Computed values

Formula & Symmetry & observed & Theory & Remark & Result \\
\hline
FeRh$_2$O$_6$ & P4$_2$/mnm, No. 136 & - & r2SCAN+U & - & largest atomic moment 3.87 μB; magnetisation 0.00 T; size of the spin polarisation at Fermi level 0.0 %; lead of parallel spins over the best other order -22 meV per magnetic atom \\
GdPdSb & P6$_3$mc, No. 186 & - & GGA-PBE & - & largest atomic moment 6.94 μB; magnetisation 1.17 T; size of the spin polarisation at Fermi level 39 %; lead of parallel spins over the best other order 3 meV per magnetic atom \\
Ni$_3$(TeO$_3$)$_2$Br$_2$ & R$\bar{3}$m, No. 166 & - & r2SCAN+rVV10 & - & largest atomic moment 1.57 μB; magnetisation 0.00 T; lead of parallel spins over the best other order -14 meV per magnetic atom \\
BaCrF$_4$ & I4/mcm, No. 140 & - & r2SCAN+U & the magnetic order is undecided & largest atomic moment 3.04 μB; magnetisation 0.46 T; lead of parallel spins over the best other order 0.0 meV per magnetic atom \\
Np$_2$Pt$_3$Si$_4$ & P2$_1$/c, No. 14 & - & r²SCAN & the magnetic order is undecided & largest atomic moment 3.65 μB; magnetisation 0.59 T; size of the spin polarisation at Fermi level 29 %; lead of parallel spins over the best other order 4 meV per magnetic atom \\
KNiP$_3$O$_9$ & R3, No. 146 & - & r2SCAN+U & the magnetic order is undecided & largest atomic moment 1.75 μB; magnetisation 0.11 T; lead of parallel spins over the best other order 0.0 meV per magnetic atom \\
CoGeO$_3$ & R$\bar{3}$, No. 148 & CoGeO3 (C2/c): ordered moment 2.86 μB (single crystal, for Co, 3 K, single-crystal neutron diffraction) & r2SCAN+U & - & largest atomic moment 2.58 μB; magnetisation 0.00 T; lead of parallel spins over the best other order -5 meV per magnetic atom \\
ScFeCo & Imma, No. 74 & - & GGA-PBE & - & largest atomic moment 2.12 μB; magnetisation 0.75 T; size of the spin polarisation at Fermi level 45 %; lead of parallel spins over the best other order 55 meV per magnetic atom \\
CuMn$_2$F$_6$ & Cmc2$_1$, No. 36 & - & r2SCAN+U & - & largest atomic moment 4.34 μB; magnetisation 0.00 T; lead of parallel spins over the best other order -24 meV per magnetic atom \\
Ba$_3$Gd$_2$Sc$_2$O$_9$ & R32, No. 155 & - & GGA-PBE & - & largest atomic moment 6.76 μB; magnetisation 0.00 T; lead of parallel spins over the best other order -6 meV per magnetic atom \\
Zr$_3$Co$_4$Sn & I4/mmm, No. 139 & - & r²SCAN & - & largest atomic moment 1.40 μB; magnetisation 0.36 T; size of the spin polarisation at Fermi level 100 %; lead of parallel spins over the best other order 59.2 meV per magnetic atom \\
V$_2$ReO$_6$ & P4$_2$/mnm, No. 136 & - & r²SCAN & - & largest atomic moment 1.28 μB; magnetisation 0.63 T; size of the spin polarisation at Fermi level 100 %; lead of parallel spins over the best other order 17.4 meV per magnetic atom \\
Y$_3$CoNi$_8$ & R$\bar{3}$m, No. 166 & - & r²SCAN & the magnetic order is undecided & largest atomic moment 1.39 μB; magnetisation 0.19 T; size of the spin polarisation at Fermi level 46 %; lead of parallel spins over the best other order 3 meV per magnetic atom \\
La$_2$FeAs$_4$ & Fmm2, No. 42 & - & r²SCAN & - & largest atomic moment 2.86 μB; magnetisation 0.00 T; size of the spin polarisation at Fermi level 0.0 %; lead of parallel spins over the best other order -314 meV per magnetic atom \\
CaMn2PN4 & I-42m & - & r²SCAN & - & largest atomic moment 3.45 μB; magnetisation 0.00 T; size of the spin polarisation at Fermi level 0.0 %; lead of parallel spins over the best other order -135 meV per magnetic atom \\
NiFe2O4 & C2/m & NiFe2O4 (inverse spinel, Fd-3m): ordered moment 4.86 μB (for Fe, tetrahedral A site, neutron diffraction) & r2SCAN+U & - & largest atomic moment 3.95 μB \\
NiPd2Hg & P4/mmm & - & r²SCAN & - & largest atomic moment 1.02 μB; magnetisation 0.00 T; size of the spin polarisation at Fermi level 0.0 %; lead of parallel spins over the best other order -4.8 meV per magnetic atom \\
SrVI$_6$ & R3, No. 146 & - & r2SCAN+rVV10 & - & largest atomic moment 1.37 μB; magnetisation 0.04 T; lead of parallel spins over the best other order 5 meV per magnetic atom \\
Mn$_2$FeSb$_2$ & P3m1, No. 156 & - & r²SCAN & - & largest atomic moment 3.94 μB; magnetisation 0.00 T; size of the spin polarisation at Fermi level 0.0 %; lead of parallel spins over the best other order -30 meV per magnetic atom \\
Cr$_2$RhPt & P4/mmm, No. 123 & - & GGA-PBE & - & largest atomic moment 2.26 μB; magnetisation 0.00 T; size of the spin polarisation at Fermi level 0.0 %; lead of parallel spins over the best other order -225 meV per magnetic atom \\
Mg$_2$NiIrO$_6$ & P$\bar{1}$, No. 2 & - & r2SCAN+U & - & largest atomic moment 1.63 μB; magnetisation 0.00 T \\
KMnO2 & P21/m & - & r2SCAN+U+rVV10 & - & largest atomic moment 3.30 μB; magnetisation 0.00 T; lead of parallel spins over the best other order -54.2 meV per magnetic atom \\
FeO(OH) & P2$_1$3, No. 198 & FeO(OH) (Pnma): ordered moment 3.8 μB (powder, for Fe, quoted from Bocquet and Kennedy); FeO(OH) (goethite, Pnma): saturation magnetisation 0.0025 T (weak moment from uncompensated spins at vacancies) & r2SCAN+U & - & largest atomic moment 3.96 μB; magnetisation 0.00 T; lead of parallel spins over the best other order -151 meV per magnetic atom \\
Li4Fe3O7 & C2 & - & r2SCAN+U & - & largest atomic moment 3.69 μB; magnetisation 0.00 T; lead of parallel spins over the best other order -221 meV per magnetic atom \\
alpha-BiFeO$_3$ & - & ordered moment 3.9 μB (for Fe, give or take 0.2, including the spin that spreads onto neighbouring oxygen, at 5 K, by inelastic neutron scattering, on a single crystal); BiFeO3 (R3c): saturation magnetisation 0.0146 T (nanostructure, 300 K, weak ferromagnetism, nanocrystalline film, from hysteresis loop) & HSE & - & largest atomic moment 3.93 μB; magnetisation 0.00 T; lead of parallel spins over the best other order -188 meV per magnetic atom \\
2H-LaBr$_2$ & P6$_3$/mmc, No. 194 & - & r2SCAN+rVV10 & - & largest atomic moment 0.34 μB; magnetisation 0.00 T; lead of parallel spins over the best other order -1.9 meV per magnetic atom \\
LaMnCuSi$_2$ & I$\bar{4}$m2, No. 119 & - & r²SCAN & - & largest atomic moment 3.56 μB; magnetisation 0.51 T; size of the spin polarisation at Fermi level 32 %; lead of parallel spins over the best other order 50 meV per magnetic atom \\
SrFeSiO$_4$ & Cc, No. 9 & - & r2SCAN+U & - & largest atomic moment 3.31 μB; magnetisation 0.00 T; lead of parallel spins over the best other order -3 meV per magnetic atom \\
Fe7O10 & P-1 & - & r2SCAN+U & the magnetic order is undecided & largest atomic moment 3.87 μB; magnetisation 0.40 T; lead of parallel spins over the best other order -191 meV per magnetic atom \\
Au$_2$ReBr$_6$ & I4/m, No. 87 & - & r2SCAN+rVV10 & - & largest atomic moment 1.86 μB; magnetisation 0.00 T; lead of parallel spins over the best other order -14 meV per magnetic atom \\
Gd3Bi & Pm-3m & - & r²SCAN & - & largest atomic moment 7.82 μB; magnetisation 2.38 T; size of the spin polarisation at Fermi level 71 %; lead of parallel spins over the best other order 50.6 meV per magnetic atom \\
CrSCl & Imma, No. 74 & - & r2SCAN+rVV10 & the magnetic order is undecided & largest atomic moment 2.59 μB; magnetisation 0.00 T; lead of parallel spins over the best other order -1 meV per magnetic atom \\